First-principles data

Calculations on an yttrium atom occupying a Cm lattice site (Y$_\text{Cm}$) in CmO$_{2}$ (space group Fm$\bar{3}$m) (1 in 8) with PBEsol yield an a-axis lattice constant of 5.341 Å, an average nearest-neighbor distance at the 8-coordinate dopant site of 2.345 Å and a ΔV/V (per-atom volumes) of -0.942 %. Calculations on P substituting for Sb in SbTe5 (space group P2/m) (1 in 4) with r²SCAN (remark: doubtful: the cells may differ in a second way, such as a distortion that only some of them made, so their differences needn't come from the stated change) yield an a-axis lattice constant of 5.732 Å, a unit cell dimension b of 4.579 Å, a lattice parameter c of 7.829 Å, an average nearest-neighbor distance at the 6-coordinate dopant site of 3.106 Å and a ΔV/V (per-atom volumes) of 2.004 %. Calculations on a carbon atom occupying a nitrogen lattice site (C$_\text{N}$) in ordered Sr$_{2}$NBr$_{0.5}$I$_{0.5}$ (space group R$\bar{3}$m) (1 in 8) with r²SCAN yield an a-axis lattice constant of 4.004 Å, a lattice parameter c of 45.15 Å, an average nearest-neighbor distance at the 6-coordinate dopant site of 2.719 Å and a ΔV/V (per-atom volumes) of 1.329 %. With HSE06, we obtain for Ge substituting for N (site 2 of 2) in orthorhombic MgSiN2 (space group Pna21) (1 in 16) an a-axis lattice constant of 5.453 Å, a unit cell dimension b of 6.514 Å, a lattice parameter c of 5.055 Å, an average nearest-neighbor distance at the 2-coordinate dopant site of 2.222 Å and a ΔV/V (per-atom volumes) of 6.137 %. With r²SCAN, we obtain for As substituting for Si (site 2 of 5) in Si4C (space group Imm2) (1 in 40) an a-axis lattice constant of 3.529 Å, a unit cell dimension b of 17.65 Å, a lattice parameter c of 5.026 Å, an average nearest-neighbor distance at the 2-coordinate dopant site of 2.007 Å and a ΔV/V (per-atom volumes) of 0.412 %. Calculations on Ti$_{2}$CuAl$_{2}$ (space group Fmm2) with PBEsol yield an a-axis lattice constant of 4.004 Å, a unit cell dimension b of 4.005 Å, a lattice parameter c of 18.39 Å, a theoretical density of 4.801 g/cm3, a mean nearest-neighbor separation of 2.663 Å and a mean interatomic distance between aluminum and its 12 nearest neighbouring atoms of 2.764 Å. With PBEsol, we obtain for MnIrCoSi (space group Imm2) an a-axis lattice constant of 4.092 Å, a unit cell dimension b of 4.095 Å, a lattice parameter c of 5.796 Å, a theoretical density of 11.43 g/cm3, a mean nearest-neighbor separation of 2.507 Å and a mean interatomic distance between silicon and its 8 nearest neighbouring atoms of 2.508 Å. Calculations on a zinc atom occupying an aluminum lattice site (Zn$_\text{Al}$) (site 1 of 4) in NiCu$_{3}$Al$_{2}$ (space group P3m1) (25% Zn) with r²SCAN yield an a-axis lattice constant of 2.640 Å, a lattice parameter c of 24.56 Å, an average nearest-neighbor distance at the 12-coordinate dopant site of 2.608 Å and a ΔV/V (per-atom volumes) of -0.880 %. With r²SCAN, we obtain for a silver atom occupying a nickel lattice site (Ag$_\text{Ni}$) in CsCl-type nickel monoaluminide (1 in 16) an a-axis lattice constant of 2.884 Å, an average nearest-neighbor distance at the 8-coordinate dopant site of 2.587 Å and a ΔV/V (per-atom volumes) of 2.203 %. Calculations on La3AlO6 (space group Cmc21) with HSE06 yield an a-axis lattice constant of 9.356 Å, a unit cell dimension b of 11.77 Å and a lattice parameter c of 5.619 Å. With r²SCAN, we obtain for CdIn$_{2}$SeTe$_{3}$ (space group P1) an a-axis lattice constant of 6.259 Å, a unit cell dimension b of 6.284 Å and a lattice parameter c of 7.561 Å. Calculations on P substituting for Sb (site 5 of 5) in Ga8As3Sb5 (space group P1) (1 in 10) with r²SCAN yield an a-axis lattice constant of 4.188 Å, a unit cell dimension b of 7.254 Å, a lattice parameter c of 13.87 Å, an average nearest-neighbor distance at the 4-coordinate dopant site of 2.419 Å and a ΔV/V (per-atom volumes) of -2.286 %. With r²SCAN, we obtain for corundum-type titanium(III) oxide an a-axis lattice constant of 5.094 Å, a lattice parameter c of 13.77 Å, a theoretical density of 4.628 g/cm3, a mean nearest-neighbor separation of 2.013 Å and a min. internuclear distance of 2.013 Å. In experiments on it, a = 5.148, c = 13.636 Å (298 K) and the density is 4.6 g/cm³ (hexagonal, theoretical density). Calculations on a sheet of Pt3TeS4Se with HSE06 yield an a-axis lattice constant of 6.274 Å and a thickness between the outermost atoms of 2.713 Å. With r²SCAN, we obtain for a chromium atom occupying a rhodium lattice site (Cr$_\text{Rh}$) in L12 TaRh$_{3}$ (1 in 24) an a-axis lattice constant of 3.866 Å, an average nearest-neighbor distance at the 12-coordinate dopant site of 2.734 Å and a ΔV/V (per-atom volumes) of 0.170 %. With r²SCAN, we obtain for a molybdenum atom occupying a vanadium lattice site (Mo$_\text{V}$) in A15 V$_{3}$Sn (1 in 24) an a-axis lattice constant of 4.941 Å, an average nearest-neighbor distance at the 14-coordinate dopant site of 2.878 Å and a ΔV/V (per-atom volumes) of 0.400 %.